HSE06 run on Ga2Fe2S5 (space group P-3m1, trigonal), 2D sheet, 1-layer-thick film (remark: not the ground state) finished: total magnetic moment per atom = 0.9 Bohr magnetons per atom
PBEsol run on CsAsH2 (010) (space group Cm, monoclinic), 5.9 Å slab finished: ionization potential (IP) = 3.6 eV
PBEsol run on NaGeP (11-20) (space group P6_3mc, hexagonal), 5.4 Å slab finished: EA = 3.0 eV
HSEsol run on Zr3CoAl3Sn2 (space group P-62m) finished: calculated band gap = 0.0 eV
r2SCAN+rVV10 run on AlCuNi2 (100) (space group I4/mmm, tetragonal), 9.3 Å slab finished: calculated band gap = 0.0 eV
PBEsol run on V5Ge (space group Cmmm) finished: wavenumber of the lowest-lying optical phonon at the Brillouin zone centre (negative if imaginary) = 124.0 cm⁻¹
r2SCAN+rVV10 run on MoW2N3 (11-20) (space group P-6m2, hexagonal), 8.5 Å slab finished: D(E) averaged from about 0.2 eV below to about 0.2 eV above E_F = 0.446 states/eV per atom
HISS run on SnGa2CaO6 (space group R-3, rhombohedral) finished: G_VRH = 66.38 GPa, polycrystalline Young's modulus (Hill) = 169.8 GPa, c11 = 323.8 GPa, c12 = 120.8 GPa, c13 = 50.95 GPa, c33 = 159.7 GPa
HSE06 run on VGa4O8 (space group C2/m, monoclinic), substitutional Si impurity at the Ga site (4-fold site), 1 out of 8 finished: calculated HOMO-LUMO gap = 1.306 eV, total spin magnetic moment of the cell = 3 Bohr magnetons, largest local spin magnetic moment μ_spin = 1.306 Bohr magnetons
HSE12s run on KNO2 (001) (space group P2_1/c, monoclinic), 6.7 Å slab finished: ionization potential (IP) = 6.6 eV
r²SCAN run on ordered Ge0.5Si0.5O2 (001) (space group P-42_1m, tetragonal), 5.6 Å slab finished: EA = 4.7 eV
PBEsol run on PbHgMgSiP4 (space group I-4, tetragonal) (remark: doubtful) finished: average ε_∞ = 14.48, n_∞ (orientational average) = 3.805
HSE06 run on ZnBa2O2Cl2 (space group C2/m, monoclinic), substitutional Sb impurity at the Zn site, 1 out of 6 finished: a = 11.57 Å, unit-cell edge length b = 4.192 Å, cell length c = 8.139 Å, average distance from the impurity site to the 2 nearest atoms = 1.946 Å, volumetric strain based on volume per atom = 2.987 %
PET-MAD-S 1.6 (machine-learned potential) run on SnMg3STe3 (space group Cm, monoclinic) finished: G_VRH = 23.54 GPa, polycrystalline Young's modulus (Hill) = 59.34 GPa, highest Γ-point phonon frequency of the simulation cell = 257.4 cm⁻¹, Poisson's ratio (Hill) = 0.260, polycrystalline longitudinal sound velocity = 3.859 km/s, polycrystalline transverse sound velocity = 2.197 km/s
HSE06 run on Sc2Se3, substitutional Pb impurity at the Sc site in a sheet, 1 out of 14 finished: calculated maximum gap around the Fermi energy = 1.234 eV, calculated HOMO-LUMO gap = 0.725 eV, total spin magnetic moment of the cell = 1 Bohr magnetons, largest local spin magnetic moment μ_spin = 0.159 Bohr magnetons
r²SCAN run on SrN (space group C2/m) finished: D(E) averaged from about 0.2 eV below to about 0.2 eV above E_F = 0.496 states/eV per atom
HSE06@PBE run on In2O3 (001) (space group C2/m, monoclinic), 19.8 Å slab finished: calculated smallest direct gap = 2.345 eV; vs expt.: bulk In2O3 (Ia-3): optical gap = 3.7 eV (roughly, the onset of strong absorption, above a weak onset, at an unstated temperature)
PBEsol run on MgNi2AsO6 (space group R3), Si substituting for As, 1 in 4 finished: ΔE_sub = -4.1 eV
r²SCAN run on AuO (110) (space group P2_1/c, monoclinic), 14.0 Å slab finished: E_surf = 1.2 J m-2
PBEsol run on Ag2GeSTe2 (space group Cm, monoclinic), substitutional Zn impurity at the Ag site, 1 out of 12 finished: ΔE_sub = -0.6 eV
HSE06 run on Cu2FeAlO4 (space group P-3m1), (11-20) surface, 4.2 Å film (remark: doubtful: it includes the strain energy of another functional's geometry) finished: E_surf = 1.2 J m-2
HSE06 run on Al5NiPt2Ru2 (110) (space group P4/mmm, tetragonal), 4.3 Å slab finished: calculated band gap = 0.0 eV
vdW-DF2 run on Ga6RuSr2 (space group P-3, trigonal), substitutional Sn impurity at the Ga site, 1 out of 18 finished: D(E) averaged from about 0.4 eV below to about 0.4 eV above E_F = 0.467 states/eV per atom
MS0 run on ordered Ga0.25Al0.75N (space group P-1, triclinic), neutral N vacancy (site 2 of 5), supercell of 32 atoms finished: calculated maximum gap around the Fermi energy = 2.282 eV, calculated HOMO-LUMO gap = 0.000 eV; vs expt.: Ga0.25Al0.75N (alloy, wurtzite, P63mc): band gap = 5.25 eV (film, 300 K, deep-UV photoluminescence)